When BaLa2FeO6 in R-3 is calculated with DFT (PBEsol), the net magnetic moment is 0.2 μB/atom. When tetragonal Ruddlesden-Popper Sr3Hf2O7 (-1.2% [110] uniaxial strain) is calculated with DFT (PBE), the hole mass (harmonic mean over directions) is 1.415 m_e, the energy relative to the unstrained cell is 1.353 meV/atom and the uniaxial stress, positive in tension is -2.289 GPa. We ran MACE-MPA-0 (machine-learned potential) on Ta3V3B8 in Cm (-3.6% biaxial strain parallel to (001)) and found that its volume is 9 Å³/atom. We ran GLLB-SC on a 2D sheet of MoS2 and found that its mean electron effective mass is 0.42 m_e. We ran DFT-LDA on Fe3Co in Cmmm (+1.5% [010] uniaxial strain) and found that its density of states within about 0.2 eV of the Fermi level is 0.830 states/eV per atom, its mean Fermi velocity is 3.199 10⁵ m/s, its spin polarisation near the Fermi level is -18.76 % and its largest spin moment on one atom is 2.513 μB. We ran DFT (PBE) on SnGe in P63mc (+1.2% biaxial strain in the (11-20) plane) and found that its energy relative to the unstrained cell is 2.639 meV/atom and its mean in-plane stress, positive in tension is 1.153 GPa. When Y2Si2O7 in P21/m (+1% [100] uniaxial strain) is calculated with HSE06@PBE, the calculated smallest direct gap is 7.162 eV. When Y3Al5N8 in Cm is calculated with DFT (PBEsol), the calculated band gap is 1.8 eV. When L12 Pd3Au in Pm-3m is calculated with DFT-LDA, the density of states within about 0.2 eV of the Fermi level is 1.366 states/eV per atom. When a 2D sheet of SnPt4Se10 (strained +3% along both in-plane axes) is calculated with DFT (PBE), the electron affinity is 4.4 eV. We ran DFT-LDA on RuNiGaAl in P4mm (-3% biaxial strain parallel to (001)) and found that its volume is 12 Å³/atom. When a 2D sheet of Li4OI2 (strained +1.5% along both in-plane axes) is calculated with DFT (PBEsol), the mean distance to the nearest neighbour is 2.206 Å, the height between the outermost atoms is 4.675 Å, the shortest distance from Li to its first shell of neighbours is 1.840 Å and the longest distance from Li to its first shell of neighbours is 2.037 Å. When Pb2CdAs2 in Cmc21 (+3% shear strain between [100] and [001]) is calculated with rev-vdW-DF2 (remark: doubtful), the hole mass (harmonic mean over directions) is 0.200 m_e. We ran B3LYP on Al4PAs2Sb in R3m (+1% [0001] uniaxial strain, lateral dimensions fixed) and found that its calculated smallest direct gap is 1.909 eV. When Ti3TaNb2C6 in P2/m is calculated with DFT (PBEsol), the density of states within about 0.4 eV of the Fermi level is 0.296 states/eV per atom. We ran PET-MAD-S 1.6 (machine-learned potential) on WMoS6 in P4/mmm and found that its lowest optical phonon at the zone centre (negative if imaginary) is -29.81 cm⁻¹. We ran TPSS on SiO2 in P6222 (+3% uniaxial strain along [0001]) and found that its calculated smallest direct gap is 6.244 eV. In the lab, unstrained SiO2 (P42/mnm) shows an optical gap of 8.75 eV (single crystal, 290 K, optical absorption threshold). We ran DFT (PBEsol) on ScYN2 in P4/mmm (in the ScInN2 lattice) (remark: doubtful) and found that its shear modulus (Hill average) is 164.7 GPa, its Young's modulus (Hill average) is 404.5 GPa, its elastic constant C11 is 470.8 GPa, its elastic constant C12 is 182.4 GPa, its elastic constant C13 is 111.1 GPa and its elastic constant C33 is 484.3 GPa. When wurtzite BeSe in P63mc (+3% biaxial strain parallel to (0001)) is calculated with DFT (PBEsol), the lowest optical phonon at the zone centre (negative if imaginary) is 95.10 cm⁻¹ and the mean electronic relative permittivity is 6.061. Experimentally, unstrained BeSe (F-43m) has an electronic permittivity of 6.1. When ZrSi in Cmmm (in the TiSi lattice) is calculated with DFT (PBE), the mean distance to the nearest neighbour is 2.632 Å and the mean distance from the Zr site to its 12 nearest neighbours is 2.753 Å. We ran DFT (PBEsol) on PbSiF6 in R-3 (-1% biaxial strain in the (10-10) plane) and found that its mean electron effective mass is 0.87 m_e. We ran DFT (PBEsol) on Li5Cl4Br in Immm (+1.2% biaxial strain parallel to (010)) and found that its calculated smallest direct gap is 5.454 eV. We ran r2SCAN meta-GGA on Mo3CrN4 in P-3m1 (+0.8% [1-100] uniaxial strain) and found that its density of states within about 0.2 eV of the Fermi level is 0.567 states/eV per atom, its energy relative to the unstrained cell is 0.969 meV/atom and its uniaxial stress, positive in tension is 3.933 GPa. We ran PW91 on PbTi2SnO6 in P4/mmm (remark: doubtful: it includes the strain energy of another functional's geometry) and found that its formation energy is -2.2 eV/atom. When cuprite (Cu2O) (+2% [110] uniaxial strain) is calculated with DFT (PBEsol), the mean electron effective mass is 0.97 m_e. Experimentally, unstrained Cu2O (cuprite, Pn-3m) has an electron mass of 0.99 m_e (polaron mass, before polaron correction). When NbRu2Co3 in P3m1 is calculated with MACE-MPA-0 (machine-learned potential), the volume is 13 Å³/atom. When TiMoS3Se in P3m1 (+0.75% biaxial strain in the (0001) plane) is calculated with GFN1-xTB (tight binding) (remark: doubtful: it relaxed to a cell whose proportions differ from the given one's by over 8%), the volume is 18 Å³/atom. When Li3AgCl3Br in I4mm (+1% [110] uniaxial strain) is calculated with DFT (PBE) (remark: doubtful), the longest distance from Cl to its first shell of neighbours is 2.836 Å. When InAlAsBi in Pmm2 is calculated with DFT (PBEsol), the formation energy is -0.1 eV/atom. We ran DFT (PBE) on FeAl2F9 in P-3m1 (-1% biaxial strain parallel to (0001)) and found that its largest spin moment on one atom is 4.187 μB, its energy relative to the unstrained cell is 1.627 meV/atom and its mean in-plane stress, positive in tension is -1.605 GPa. We ran DFT-LDA on GaAlBSb3 in Cm and found that its volume is 23 Å³/atom. When NiClI in R3m (external pressure of 4 GPa) is calculated with DFT-LDA (remark: without LO-TO splitting), the highest zone-center phonon frequency is 247 cm-1.